Calculated properties

When orthorhombic AtBr2Cl [Cmc21, orthorhombic] is calculated with DFT-LDA (remark: doubtful: it relaxed to a cell whose proportions differ from the given one's by over 8%), the theoretical min. direct gap is 0.874 eV.
When cubic LiZrPtGa [F-43m, cubic] is calculated with rSCAN, the theoretical min. direct gap is 1.959 eV.
We ran HSE on orthorhombic NaB6C [Amm2, orthorhombic] (+3% biaxial (001) strain at constant perpendicular cell length) and found that its theoretical min. direct gap is 2.504 eV, its hole effective mass (harmonic mean over directions) is 0.426 mₑ, its ΔE vs. the undeformed cell is 20.52 meV/atom and its mean in-plane stress σ∥ (positive = tensile) is 13.09 GPa.
We ran B3LYP on CI4 [I-42m] (+1.6% uniaxial strain along [110]) and found that its theoretical min. direct gap is 2.354 eV.
We ran GLLB-SC on hexagonal CsPbCO3H [P-6m2, hexagonal] (under an applied pressure of 1.5 GPa) and found that its theoretical min. direct gap is 2.824 eV.
We ran HSE on rhombohedral PbAl2ZrO6 [R32, rhombohedral] and found that its theoretical min. direct gap is 3.859 eV.
When W2MoSe4Te2 [P3m1] (-0.75% biaxial strain in the (0001) plane) is calculated with HSE06+D3, the theoretical min. direct gap is 1.530 eV, the hole effective mass (harmonic mean over directions) is 0.633 mₑ, the ΔE vs. the undeformed cell is 1.812 meV/atom and the mean in-plane stress σ∥ (positive = tensile) is -1.668 GPa.
We ran DD-PBE0 on C10H4F2O2S [Pnma] (at 3 GPa) and found that its theoretical min. direct gap is 5.786 eV.
When tetragonal Ag5HCl4 [I4/mmm, tetragonal] (using the Na5HCl4 cell parameters) is calculated with HSE, the theoretical min. direct gap is 2.321 eV.
When tetragonal beta-Bi2O3 ((001) biaxial strain, ε = +1%) is calculated with GGA-PBEsol, the theoretical min. direct gap is 1.405 eV. In experiments on unstrained Bi2O3 (β, tetragonal, P-421c), the band gap is 2.58 eV.
When orthorhombic CsPbI3 [Cmcm, orthorhombic] is calculated with r²SCAN, the theoretical min. direct gap is 2.803 eV.
We ran HSE on rhombohedral Mg2Zn2S3Te [R3m, rhombohedral] and found that its theoretical min. direct gap is 1.290 eV.
We ran revPBE0 on tetragonal Ag4CuAuNb2Te8 [I-4m2, tetragonal] and found that its theoretical min. direct gap is 2.504 eV.
When hexagonal BaNiO3 [P63mc, hexagonal] is calculated with HSE, the theoretical min. direct gap is 3.091 eV.
When SnGe2O4 [Pmc21] is calculated with HSE, the theoretical min. direct gap is 2.339 eV.
We ran HSE on monoclinic Lu2ZnPtO6 [C2/m, monoclinic] (using the La2ZnPtO6 cell parameters) and found that its theoretical min. direct gap is 3.211 eV and its hole effective mass (harmonic mean over directions) is 1.640 mₑ.
We ran HSE12 on Ba2MgSe2F2 [P-4m2] (on the lattice of Ba2CdSe2F2) and found that its theoretical min. direct gap is 3.839 eV.
When monoclinic Se2F [C2/m, monoclinic] is calculated with B1WC, the theoretical min. direct gap is 1.201 eV.
We ran GW (G0W0 from r2SCAN) on tetragonal TiSiO4 [I41/a, tetragonal] and found that its theoretical min. direct gap is 4.225 eV.
We ran HSE on B20 RuSi (+2.4% strain applied along the [110] axis) and found that its theoretical min. direct gap is 0.825 eV, its ΔE vs. the undeformed cell is 7.560 meV/atom and its σ (uniaxial, tension positive) is 7.759 GPa. Experimentally, unstrained RuSi (P213) has a band gap of 0.26 eV (electrical transport).
We ran HSE on α-PbO [P4/nmm, tetragonal] (+2% strain along [100], no Poisson relaxation) and found that its theoretical min. direct gap is 3.185 eV. As measured, unstrained PbO (P4/nmm) has a smallest direct gap of 2.84 eV (300 K, optical absorption).
When monoclinic In2F3 [C2/m, monoclinic] ((001) biaxial strain, ε = -0.75%) is calculated with GGA-PBEsol, the theoretical min. direct gap is 1.750 eV.
We ran HSE on monoclinic SrCaSCl2 [P2/m, monoclinic] and found that its theoretical min. direct gap is 4.812 eV and its hole effective mass (harmonic mean over directions) is 1.087 mₑ.
When monoclinic C7H5P [Pc, monoclinic] (-0.5% strain applied along the [010] axis) is calculated with r2SCAN0 (remark: doubtful: the cell may not be fully relaxed), the theoretical min. direct gap is 5.019 eV.
We ran GGA-PBEsol on scheelite-type NaO4I ((001) biaxial strain, ε = +1%) and found that its theoretical min. direct gap is 1.865 eV.
When 2H-GaP is calculated with DD-r2SCANH, the theoretical min. direct gap is 2.221 eV. When GaP (P63mc) is measured, the band gap is 2.19 eV (nanostructure, film, 10 K, photoluminescence excitation).
We ran HSE on monoclinic Hg3Zn3Se4Te2 [Cm, monoclinic] ((100) biaxial strain, ε = +1.6%) and found that its theoretical min. direct gap is 0.674 eV, its ΔE vs. the undeformed cell is 3.060 meV/atom and its mean in-plane stress σ∥ (positive = tensile) is 1.151 GPa.
We ran evGW@r2SCAN on cubic MgZnCo4S8 [F-43m, cubic] ((111) biaxial strain, ε = -3%) and found that its theoretical min. direct gap is 1.697 eV.
We ran HSE on Li3MoO3F3 [R3] and found that its theoretical min. direct gap is 5.886 eV.
We ran optPBE-vdW on monoclinic C10H16N4O4 [P21/c, monoclinic] and found that its theoretical min. direct gap is 3.038 eV.
When triclinic C9H5N [P-1, triclinic] (under an applied pressure of 2 GPa) is calculated with PBEsol+D3, the theoretical min. direct gap is 2.835 eV.
When ZnB2GeN4 [I-42m] is calculated with M11, the theoretical min. direct gap is 10.14 eV.